First-principles data

When RbTlPdF3Br in Pm (+1% biaxial strain in the (001) plane) is calculated with DFT (PBEsol), the average volume per atom is 22 Å^3/atom.
We ran r2SCAN meta-GGA on cubic GaN and found that its average volume per atom is 11 Å^3/atom. In experiments on GaN (P63mc), the volume is 11.52 Å³/atom (diffraction).
We ran N12 on Mg4CuZn in I422 (remark: doubtful) and found that its density of electronic states g(E) within roughly 0.2 eV on either side of the Fermi level is 0.304 states/eV per atom.
When In2B4As3Sb3 in P3m1 is calculated with r2SCAN meta-GGA, the unit-cell parameter a is 3.837 angstrom, the c-axis lattice parameter is 19.34 angstrom, the D_calc is 5.812 g/cm^3 and the average nearest-neighbour interatomic distance is 2.274 angstrom.